First-principles data

DFT-PBE predicts that rocksalt PbTe in Fm$\bar{3}$m, #225 (+1% uniaxial strain along [001]) (remark: without LO-TO splitting) has a top zone-centre optical mode of 26 cm⁻¹. As measured, unstrained PbTe (rock salt, Fm-3m) has a highest zone-centre phonon of 18 cm⁻¹ (5 K, optical spectroscopy).
SevenNet-0 (machine-learned potential) predicts that HfSnSi2O8 in I-4m2 (remark: without LO-TO splitting) has a top zone-centre optical mode of 967 cm⁻¹.
DFT-PBEsol predicts that Th$_{3}$Al$_{2}$ in P4/mbm, #127 (+3% biaxial strain in the (001) plane) (remark: without LO-TO splitting) has a top zone-centre optical mode of 295 cm⁻¹.
DFT-PBEsol predicts that VCo$_{2}$Al in Fm$\bar{3}$m, #225 (remark: without LO-TO splitting) has a top zone-centre optical mode of 362 cm⁻¹.
DFT-r2SCAN gives CrSi2 in P6422 (+2.4% uniaxial strain along [0001], other dimensions held) (remark: without LO-TO splitting) a top zone-centre optical mode of 469 cm⁻¹. Experiment gives CrSi2 (P6222) a highest zone-centre phonon of 456 cm⁻¹ (the highest Raman-active mode, at 295 K, by Raman spectroscopy, on a single crystal).
EAM (force field) gives Pt$_{2}$AgCu$_{5}$ in Cmmm, #65 (remark: without LO-TO splitting) a top zone-centre optical mode of 253 cm⁻¹.
MACE-MPA-0 (machine-learned potential) predicts that Mo$_{2}$Pt in R32, #155 (remark: without LO-TO splitting) has a top zone-centre optical mode of 132 cm⁻¹.
DFT (LDA) gives CsSnF$_{3}$ in Pm$\bar{3}$m, #221 (remark: without LO-TO splitting) a top zone-centre optical mode of 126 cm⁻¹.
PBE+D3 predicts that Cs$_{3}$Sb in Fm$\bar{3}$m, #225 (at 2 GPa) (remark: without LO-TO splitting) has a top zone-centre optical mode of 87 cm⁻¹.
SevenNet-l3i5 (machine-learned potential) gives Sr$_{2}$HfLaO$_{6}$ in Fm$\bar{3}$m, #225 (remark: without LO-TO splitting) a top zone-centre optical mode of 743 cm⁻¹.
DFT (LDA) predicts that rutile-type SiO$_{2}$ (remark: without LO-TO splitting) has a top zone-centre optical mode of 944 cm⁻¹. Experiment gives it a highest zone-centre phonon of 967 cm⁻¹ (rutile (stishovite), Raman scattering).
DFT-PBE gives Li$_{2}$Be$_{2}$CTe in P4mm, #99 (remark: without LO-TO splitting) a top zone-centre optical mode of 850 cm⁻¹.